Calculated properties

Task: estimate the r2SCAN, at 300 K with vibrations result for skutterudite cobalt triphosphide.
Answer: volume at 300 K with vibrations by r2SCAN 14.33 Å³ per atom
In experiments on it, the volume is 14.33 Å³/atom (diffraction).

Task: estimate the r2SCAN, at 300 K with vibrations result for CdTcB4 (space group Pbam, no. 55).
Answer: volume at 300 K with vibrations by r2SCAN 10.16 Å³ per atom

Q: What does r2SCAN, at 300 K with vibrations give for TiCa4Ge3N8 (space group P-4, no. 81)?
A: The volume at 300 K with vibrations by r2SCAN is 13.62 Å³ per atom.

Task: estimate the r2SCAN, at 300 K with vibrations result for TmIr3B2 (space group P6/mmm).
Answer: volume at 300 K with vibrations by r2SCAN 13.33 Å³ per atom